According to GGA-PBEsol, RuCoNiGe₆ (ruthenium cobalt nickel germanide) [C2] has a unit-cell edge length a of 6.974 Å, a b-axis length of 12.14 Å, a c of 4.005 Å, a density ρ of 7.829 g/cc and a ⟨d_NN⟩ of 2.437 Å.
At the GGA-PBE level, CaFeOs2C4 [Cmcm] shows a unit-cell edge length a of 3.233 Å, a b-axis length of 10.67 Å and a c of 9.651 Å.
At the r²SCAN level, Zn8S5Se3 [P3m1] (-1% uniaxial strain along [1-100]) shows a unit-cell edge length a of 3.854 Å, a c of 25.47 Å, a density ρ of 4.631 g/cc, a ⟨d_NN⟩ of 2.354 Å, a shortest center-to-vertex distance in the Se coordination polyhedron of 2.408 Å and a distance from selenium to the furthest atom in its first coordination sphere of 2.457 Å.
At the GGA-PBEsol level, Li₂TaNbO₆ (lithium tantalum niobium oxide) [R3̄] (-1.2% uniaxial strain along [0001]) shows a unit-cell edge length a of 5.186 Å, a c of 13.56 Å, a density ρ of 6.051 g/cc, a ⟨d_NN⟩ of 1.980 Å, a shortest center-to-vertex distance in the Ta coordination polyhedron of 1.981 Å and a distance from tantalum to the furthest atom in its first coordination sphere of 1.981 Å.
According to PBE+D3(BJ), SnHfS₂Te₂ [P3m1] (+1% biaxial strain in the (0001) plane) has a unit-cell edge length a of 3.831 Å, a c of 12.58 Å, a density ρ of 6.404 g/cc, a ⟨d_NN⟩ of 2.698 Å, a shortest center-to-vertex distance in the Hf coordination polyhedron of 2.547 Å and a distance from hafnium to the furthest atom in its first coordination sphere of 2.547 Å.
At the r²SCAN+D3(BJ) level, ZrS₃ (zirconium sulfide) [P2₁/m] (+1% biaxial strain in the (001) plane) shows a unit-cell edge length a of 5.188 Å, a b-axis length of 3.670 Å, a c of 8.941 Å, a density ρ of 3.686 g/cc, a ⟨d_NN⟩ of 2.338 Å and a shortest center-to-vertex distance in the S coordination polyhedron of 2.066 Å. Experiment gives ZrS3 (P21/m) a = 5.111, b = 3.618, c = 8.973 Å (powder XRD at room temperature, on the paper's own axes). Experiment gives unstrained ZrS3 (P21/m) a density of 3.82 g/cm³.
According to GGA-PBE, Sr2MgIrO6 [Fm-3m] has a unit-cell edge length a of 7.955 Å, a density ρ of 6.434 g/cc and a ⟨d_NN⟩ of 2.126 Å.
According to PBE+U, CsK₂MnF₆ (cesium potassium manganese fluoride) [I4/mmm] has a unit-cell edge length a of 6.577 Å and a c of 9.773 Å.
At the r²SCAN level, Cd₂SO [P4/mmm] (-0.5% biaxial strain in the (110) plane) shows a unit-cell edge length a of 3.649 Å, a c of 5.009 Å, a density ρ of 6.793 g/cc, a ⟨d_NN⟩ of 2.504 Å, a shortest center-to-vertex distance in the O coordination polyhedron of 2.504 Å and a distance from oxygen to the furthest atom in its first coordination sphere of 2.593 Å.
At the r²SCAN level, Sn3GeSi2N8 [Pm] (at 2 GPa) shows a unit-cell edge length a of 8.067 Å, a b-axis length of 3.160 Å, a c of 8.308 Å, a density ρ of 5.333 g/cc, a ⟨d_NN⟩ of 1.836 Å and a shortest center-to-vertex distance in the Si coordination polyhedron of 1.714 Å.
According to PBE+D3(BJ), ordered Hf₀.₅Zr₀.₅Cl₃ [P312] (at 1.5 GPa) has a unit-cell edge length a of 5.970 Å, a c of 5.844 Å, a density ρ of 4.441 g/cc, a ⟨d_NN⟩ of 2.496 Å, a shortest center-to-vertex distance in the Cl coordination polyhedron of 2.491 Å and a distance from chlorine to the furthest atom in its first coordination sphere of 2.531 Å.
According to GGA-PBE, intermetallic MgLu₄Pd₂Zn [R3̄m] (-1.2% biaxial strain in the (0001) plane) has a unit-cell edge length a of 4.897 Å, a c of 24.62 Å, a density ρ of 9.764 g/cc, a ⟨d_NN⟩ of 2.960 Å, a shortest center-to-vertex distance in the Mg coordination polyhedron of 3.052 Å and a distance from magnesium to the furthest atom in its first coordination sphere of 3.408 Å.